Calculated properties

| Crystal | Symmetry | System | Functional | Calculated VBM–CBM gap [eV] | experiment |
|---|---|---|---|---|---|
| Nb3Hg2 | I4/mmm | - | HISS | 0.00 | - |
| CsTl2NbTe4 | I-42m | (100) surface, 20.5 Å film | HISS | 2.03 | - |
| Sc2Ni2Zn | Immm | - | DFT (LDA) | 0.00 | - |
| CrB4 | Pnnm | (001) surface, 4.2 Å film | DFT-r2SCAN | 0.00 | - |
| Mg3Au2Ag2 | R-3m | (0001) facet, 13.4 Å film | HISS | 0.00 | - |
| Ag2GeTe3 | Cmc21 | (110) surface, 6.6 Å film | DFT-HSE06 | 1.59 | bulk Ag2GeTe3 (phase not stated): band gap 0.25 eV (electrical) |
| Ag3Cu2 | P4/nmm | (101) facet, 8.4 Å film | HSE12 | 0.00 | - |
| MnPtGe | P-6m2 | (11-20) facet, 10.6 Å film | DFT-r2SCAN | 0.00 | - |
| CoPd3Ni4 | I4/mmm | - | PBEsol+SOC | 0.00 | - |
| NaAsS2 | C2/c | (100) surface, 13.2 Å film | DFT-HSE06 | 2.26 | bulk NaAsS2 (P21/c): band gap 2.23 eV |
| NbMn4P2 | P42/mnm | (001) facet, 5.4 Å film | DFT-PBEsol | 0.00 | - |
| CsSnF2Br | Cm | (010) surface, 7.1 Å film | DFT-PBEsol | 3.19 | - |